compound	symmetry	system	method	calculated band gap Eg [eV]	measured
ordered Ga0.25In0.75As	Pmn21, #31	-	PBEsol+D3	0.00	Ga0.25In0.75As (alloy, F-43m): band gap = 0.57 eV (13 K, photoluminescence)
TaZr3C2N2	Cmmm, #65	-	HSE06	0.00	-
SrCaTi2SnO8	Cm, #8	-	LDA	2.95	-
HfTiN	P3m1	-	HSE06	0.00	-
Ca2Sn3O8	C2/m, #12	-1% uniaxial strain along [010]	optB88-vdW	2.32	-
CaZn3S2Se2	R3m, #160	-	PBEsol	1.17	-
vacancy-ordered double perovskite Cs2TeBr6	-	-	HSE06@PBE	2.69	optical gap = 2.68 eV (powder, UV-visible absorption)
MgCdGe2P4	I-4, #82	-	HSE12s	2.13	-
ordered In0.8Al0.2N	I-4m2, #119	-	r²SCAN+D3(BJ)-ATM+SOC	0.42	-
Sr3N2	C2/m, #12	-	optPBE-vdW	0.69	-
ordered MgSe0.5Te0.5	I-42d, #122	-	DD-RSH-CAM	3.64	-
Hf3NbGa2N2	P3m1	-	r²SCAN	0.00	-
SrCuBi	P-6m2, #187	-	PBEsol	0.00	-
Hf2MnAu	P4/mmm	-	HSE06	0.00	-
SrAgPO4	Cmcm, #63	-	TASK	3.65	-
Cd3ZnS3Te	P3m1, #156	+1.5% biaxial strain in the (0001) plane	PBE0	1.36	-
CaMgPd2O6	Amm2, #38	-	HSE06	2.72	-
Pb2Sn2MgTe5	R3m, #160	-	HSE06	0.64	-
Ga4TeSeS2	Cm, #8	-	PBEsol+D3(BJ)	0.88	-
MoPt4	I4/m	-1% biaxial strain in the (001) plane	WC	0.00	-
Mg2Sc2Cu3	R-3m, #166	-	r²SCAN	0.00	-
VPt2S3Se3	P3m1, #156	-	HSE06	0.00	-
Mg4HgSTe4	R3m, #160	on the lattice of Cd4HgSTe4	PBEsol	0.62	-
D019 Ni3In	-	-2.4% uniaxial strain along [1-100]	PBEsol	0.00	unstrained Ni3In (P63/mmc): band gap = 0 eV (a metal, no gap)